Computed values

rhombohedral lithium indium telluride (R3m) | mBJ | calculated band gap: 0.7 eV; vs expt.: LiInTe2 (tetragonal, I-42d): band gap 1.5 eV (direct)
tetragonal GaAl2NP2 (I-4m2) | GGA-PBE | calculated band gap: 0.4 eV
trigonal TiSi3C4 (P3m1) | GGA-PBEsol | calculated band gap: 1.1 eV
monoclinic Al2Ga2P2AsSb (Cm) | GW (G0W0@PBE) | calculated band gap: 1.3 eV
rhombohedral Hf3Zr2N5 (R-3m) | SCAN | calculated band gap: 0.0 eV
cubic zinc selenide, +2% biaxial strain in the (111) plane | HSE06@PBE | calculated band gap: 1.9 eV; vs expt.: unstrained ZnSe (F-43m): band gap 2.69 eV
β-InSe (P63/mmc), +1.6% biaxial strain in the (0001) plane, other dimensions held | GW (G0W0@PBE) | calculated band gap: 0.6 eV; vs expt.: unstrained InSe (P63/mmc): band gap 1.34 eV (12 K, photoluminescence)
orthorhombic NbW2Si6 (C222) | r²SCAN | calculated band gap: 0.0 eV